DFT results

Task: estimate the r²SCAN+U result for orthorhombic NiSbAsO₄ (space group Pbam).
Answer: atomic volume 14.2 Å^3/atom

Q: What does r²SCAN give for Ta3Ga2Si4 (space group Fddd)?
A: The atomic volume is 15.0 Å^3/atom.

Q: What does r²SCAN give for orthorhombic LaF₃ (space group Pnma)?
A: The atomic volume is 14.3 Å^3/atom.
Experimentally, LaF3 (P-3c1) has a volume of 13.80 Å³/atom (diffraction).

Q: What does rev-vdW-DF2 give for orthorhombic CaIrSn₂ (space group Cmcm)?
A: The atomic volume is 22.2 Å^3/atom.